In the lab, unstrained AgTlTe (Pnma) shows a volume of 27.44 Å³/atom (diffraction). When AgTlTe (Pnma) (+0.8% biaxial strain in the (001) plane) is calculated with r2SCAN, the volume is 28.6 Å3/atom.
We ran r2SCAN on Cd4Zn2Se5Te (P3m1) and found that its m_e* is 0.09 m_0.
When alpha-cristobalite silicon dioxide (P41212) ((001) in-plane biaxial strain of +1%, no out-of-plane cell relaxation) is calculated with Tersoff (force field), the E_strain is 1.167 meV/atom and the mean in-plane stress σ_∥ (positive = tensile) is 1.228 GPa.
We ran PET-OMat-S (machine-learned potential) on InGaBAlP4 (Pm) and found that its heat of formation is -0.20 eV atom⁻¹.
When CrNi4 (I4/m) (on the lattice of WNi4) is calculated with MACE-MPA-0 (machine-learned potential), the lowest zone-center optical phonon frequency (negative if imaginary) is 151.2 cm⁻¹.
When SrCu2SiSe4 (I-42m) is calculated with HSE06, the heat of formation is -0.88 eV atom⁻¹.
When Sc2AsTe (P63/mmc) (biaxial ε_∥ = -1%, (0001) plane) is calculated with TM, the density of states within about 0.2 eV of the Fermi energy is 0.505 states/eV per atom, the E_strain is 2.056 meV/atom and the mean in-plane stress σ_∥ (positive = tensile) is -1.335 GPa.
When In6P5As (Pmm2) is calculated with GFN1-xTB (tight binding), the bulk modulus is 65 GPa.